r2SCAN predicts that Cu4Hf3O8 (R-3m, No. 166) has a formation enthalpy of -2.29 eV/atom.
r²SCAN+rVV10 gives NaMn2AlTe4 (I-42m, No. 121) a formation enthalpy of -0.65 eV/atom.
r2SCAN gives FePtGe2 (Pmn21, No. 31) a total magnetic moment per atom of 0.00 Bohr magnetons per atom.
r2SCAN predicts that Li2CO3 (Cc) has a calculated min. direct gap of 5.75 eV. Experiment gives Li2CO3 (C2/c) an optical gap of 7.5 eV (roughly, between 7.1 and 7.6 eV by the onset's assumed shape, at 295 K, by reflection electron energy loss spectroscopy).
G0W0@r²SCAN gives Ta3Rh2IrSn3 (Imm2, No. 44) (start: r²SCAN) a smallest vertical quasi-particle gap at the G₀W₀ level with an r²SCAN reference of 1.62 eV and a difference between the direct and fundamental band gaps (G0W0 from r2SCAN) of 0.27 eV.
r²SCAN+rVV10 gives K2PdF4 (C2/m) a theoretical density of 3.72 g cm⁻³, a formation energy with respect to competing phases of -27 meV per atom and a cohesive energy per atom of 3.81 eV/atom.
r2SCAN gives Au4Ti5N4 (R-3m, No. 166) a shear modulus of elasticity of 76.3 GPa and a tensile modulus of 203 GPa.
r2SCAN predicts that GdTi3Te6 (R-3, No. 148) has a formation enthalpy of -1.00 eV/atom.
r²SCAN+U predicts that Pb2Fe5O9 (C2/m) has a total magnetic moment per atom of 0.00 Bohr magnetons per atom.
an optimally tuned hybrid with spin-orbit coupling predicts that scheelite-type PbWO4 (I41/a) has a calculated VBM–CBM gap of 4.83 eV. As measured, PbWO4 (I41/a) has an optical gap of 3.8 eV (Urbach fit of room-temperature absorption edge).
r2SCAN predicts that LiTlO2 (R-3m) has a calculated min. direct gap of 1.37 eV.
HSE06 predicts that Ba4Bi2O (I4/mmm, No. 139) has a calculated min. direct gap of 1.08 eV, a theoretical density of 6.24 g cm⁻³ and a formation energy with respect to competing phases of 6 meV per atom.
r²SCAN+U+rVV10 predicts that Fe5O3Cl9 (Amm2, No. 38) has a total magnetic moment per atom of 0.00 Bohr magnetons per atom.
r2SCAN predicts that Gd3MgH8 (Pm-3m, No. 221) has a largest atomic magnetic moment of 6.94 Bohr magnetons, a μ_0M_s of 1.89 T, a Fermi-level spin polarization magnitude of 16 % and an energy of the lowest non-ferromagnetic order relative to the ferromagnetic state of 22 meV per magnetic atom.
r2SCAN predicts that B2 LuPd has a bulk modulus B0 of 110 GPa.
r2SCAN gives LaRh2Zn2 (P4/nmm, No. 129) a total magnetic moment per atom of 0.00 Bohr magnetons per atom.
r2SCAN predicts that TaW5B2H (Cm, No. 8) (without spin polarization) has a formation enthalpy of -0.20 eV/atom.
isotropic Eliashberg theory in PBEsol gives Ra2AgO4 (I4/mmm, No. 139) a superconducting Tc within the isotropic approximation to Eliashberg theory of 0.0 K.
r2SCAN predicts that Cs2HfS3 (C2/m) has a volume per atom of 38.0 Å³ per atom.
an independent-particle absorption spectrum (r²SCAN+rVV10, shifted to HSE06's gap) predicts that BaAl4Te7 (Pmn21, No. 31) (gap: HSE06, wavelength: 450, thickness: 500) has a calculated absorption onset relative to the band gap of 0.43 eV, a 450 nm refractive index of 3.25 and an optical birefringence at 450 nm of 0.144.
r2SCAN predicts that ZrFe4As2 (P42/mnm) has a calculated VBM–CBM gap of 0.00 eV.
r2SCAN predicts that NiV2Br6 (P-31m, No. 162) has a formation enthalpy of -1.10 eV/atom.
r2SCAN predicts that RuTeSe (Pca21) has a total magnetic moment per atom of 0.00 Bohr magnetons per atom.
r²SCAN+U predicts that AgCrF5 (C2/c) has a volume per atom of 13.4 Å³ per atom.